Simulation summary

- Ca3Hg [No. 62]: r2SCAN volume 35.1 Å³/atom
- Nd2Fe12P7 [No. 174]: r2SCAN volume 13.2 Å³/atom [measured: volume = 13.16 Å³/atom (diffraction)]
- Mg2CdZnSe4 [No. 121]: r2SCAN+rVV10 volume 25.6 Å³/atom
- BiTiRuO6 [No. 149]: r2SCAN volume 12.6 Å³/atom